Computed values

EAM (force field) predicts that CoPtCu10 intermetallic (space group #12) has a cell volume per atom of 11.6 A^3/atom.
AM05 gives Zr4Ti2O3 (zirconium titanium oxide) (space group #12) a cell volume per atom of 14.5 A^3/atom.
MS2 gives GaAsTe2 (space group #166) a cell volume per atom of 24.8 A^3/atom.
PBEsol+D3(BJ) predicts that B8 barium monoxide (starting from the P63/mmc structure) has a cell volume per atom of 19.4 A^3/atom.
r2SCAN meta-GGA predicts that Sc2GeO5 (space group #36) has a cell volume per atom of 12.0 A^3/atom. As measured, Sc2GeO5 (C2/c) has a volume of 12.69 Å³/atom (diffraction).
HISS predicts that Hg2Sn2As3Sb (space group #5) has a cell volume per atom of 29.3 A^3/atom.
rev-vdW-DF2 predicts that HfZrTiS2Se4 (space group #8) has a cell volume per atom of 23.4 A^3/atom.
WC predicts that TiTa intermetallic (space group #11) has a cell volume per atom of 17.2 A^3/atom.